Compound & Symmetry & Case & Method & Remark & Calculated band gap [eV] & experimental value \\
\hline
Mg3GeO4 & Cm & - & LDA & - & 1.93 & - \\
cubic barium titanium oxide & Pm-3m & +1% uniaxial strain along [111] & r2SCANh & - & 2.79 & unstrained BaTiO3 (Pm-3m): band gap = 3.41 eV (thermal gap from high-temperature equilibrium conductivity (above 600 C), conductivity minimum vs PO2) \\
Hf2SnGeO8 & Cm & - & mBJ & - & 4.13 & - \\
CsCl-type IrGa & - & on the lattice of IrAl & HSE & - & 0.00 & - \\
SnSi5Ge6 & Pmm2 & - & PBE0@PBE & doubtful: the step to a band edge, which was taken from another method's bands, may not hold here & 1.40 & - \\
high tridymite (silicon dioxide) & - & - & HSE06@PBE & - & 7.21 & SiO2 (hexagonal, P3121): band gap = 8.9 eV (direct) \\
intermetallic PtSn4 & Ccce & -1.5% uniaxial strain along [001] & r²SCAN & - & 0.00 & unstrained PtSn4 (orthorhombic PtSn4 type, Ccce): band gap = 0 eV (metallic, no gap) \\
GeHf3O8 & P-4m2 & - & GGA-PBEsol & - & 4.63 & - \\
PbGeSi2O8 & P3m1 & - & HSE & - & 2.55 & - \\
calcium indium tantalum oxide Ca2InTaO6 & I4/m & - & HSE06@PBE & - & 5.74 & - \\
gallium aluminum nitride GaAlN2 & P3m1 & +2.4% biaxial strain in the (0001) plane & HSE06@PBE & - & 3.41 & - \\
HfZrGe2O8 & I-4 & +0.8% biaxial strain in the (001) plane & HSE06@PBE & - & 5.69 & - \\
intermetallic CoAu2Cu & C2/m & +1% biaxial strain in the (100) plane & GGA-PBEsol & - & 0.00 & - \\
SnMgSTe & R3m & -1% biaxial strain in the (0001) plane & HSE06@PBE & - & 0.41 & - \\
cubic strontium titanium oxide & - & - & RPBE & - & 1.88 & band gap = 3.3 eV (cubic perovskite, indirect, approximate) \\
SiGe3O8 & Cmmm & - & HSE06@PBE & - & 3.90 & - \\